Sc4AlN5 [C2/m] by DFT-PBEsol => lattice constant a 10.30 Å, lattice constant b 3.111 Å, lattice constant c 7.618 Å, density 4.312 g/cm³, mean distance to the nearest neighbour 2.171 Å, β of the conventional cell 119.2 °
Sc2AlIn3N6 [#10] by DFT-PBEsol => mean electron effective mass 0.14 electron masses
CdTeMoO6 [#113], 2D slab, 2L by rev-vdW-DF2 => ionization potential 8.21 eV
ZrSi2 [Cmcm] by DFT-PBEsol => lattice constant a 3.676 Å, lattice constant b 14.56 Å, lattice constant c 3.658 Å, density 5.000 g/cm³, mean distance to the nearest neighbour 2.568 Å, shortest distance between two atoms 2.414 Å [measured: a = 3.72, b = 14.76, c = 3.67 Å (diffraction, on the paper's own axes), density 4860 kg/m³ (orthorhombic)]
Bi3Te2Se [#156], neutral vacancy on the Te sublattice (site 4 of 4), supercell of 36 atoms by HSE06@PBE (remark: doubtful: the step to a band edge, which was taken from another method's bands, may not hold here) => computed widest gap near the Fermi level 0.355 eV, computed gap between filled and empty levels 0.355 eV
HfSi2 [Fddd] by optB88-vdW => density of states within about 0.4 eV of the Fermi level 0.320 states/eV per atom
ordered In0.5Ga0.5Sb [#8], (010)-oriented surface, 5.8 Å thick film by DFT-PBE => mean distance to the nearest neighbour 2.938 Å, distance between the film's outermost nuclei 3.590 Å, shortest distance between two atoms 2.884 Å
TaW2MoSi8 [#10], neutral interstitial B atom, supercell of 24 atoms by DFT-r2SCAN => largest shift of a host atom 0.261 Å